## paraelectric LiNbO3 in R-3c, +1% biaxial strain in the (0001) plane
SevenNet-0 (machine-learned potential) results
V/N: 11.3 Å³ per atom
expt.: unstrained LiNbO3 (R-3c): volume 10.29 Å³/atom (diffraction)

## CoBiLi₂O₄ in Cm
PBE+U results
V/N: 11.2 Å³ per atom

## GaCuS₂ in P3m1, -3% equibiaxial strain in (0001)
PBE+D3 results
V/N: 18.3 Å³ per atom
expt.: unstrained GaCuS2 (I-42d): volume 18.72 Å³/atom (diffraction)

## InLaO₃ in P3m1
rSCAN results
V/N: 14.5 Å³ per atom
expt.: InLaO3 (Pnma): volume 13.97 Å³/atom (295 K, diffraction)

## Sc2YInO6 in R3, +1% biaxial strain in the (0001) plane
r2SCAN results
V/N: 12.8 Å³ per atom

## Bi₂Sn₆AuPd in P2, +2.4% equibiaxial strain in (100)
PET-MAD-S 1.6 (machine-learned potential) results
V/N: 26.6 Å³ per atom

## CsAsI₄ in Cmmm
r2SCAN results
V/N: 50.4 Å³ per atom

## Mo₂WTaP₄ in Amm2
AM05 results
V/N: 14.4 Å³ per atom

## Zn₅Mg₂O₇ in R3m, under an applied pressure of 12 GPa
PET-OMAD-S+D3(BJ) (machine-learned potential) results
V/N: 10.8 Å³ per atom

## InB7N8 in Cmm2
PET-MAD-S 1.6+D3(BJ) (machine-learned potential) results
V/N: 9.7 Å³ per atom

## Al₂CuIr in P4/mmm
LDA results
V/N: 12.9 Å³ per atom

## MnP2FeO6 in R3
PBE results
V/N: 15.7 Å³ per atom

## Li₃PS₄ in I4̄2m, -1% uniaxial deformation along [110]
PET-OMat-S (machine-learned potential) results
V/N: 19.7 Å³ per atom

## NbVC₂ in R3̄m
PET-MAD-S 1.6 (machine-learned potential) results
V/N: 10.2 Å³ per atom

## NbW₃S₈ in P6̄m2
GFN1-xTB (tight binding) results
V/N: 16.9 Å³ per atom

## NaK₃Cs₂O₂Te in P4̄m2
PBEsol results
V/N: 34.8 Å³ per atom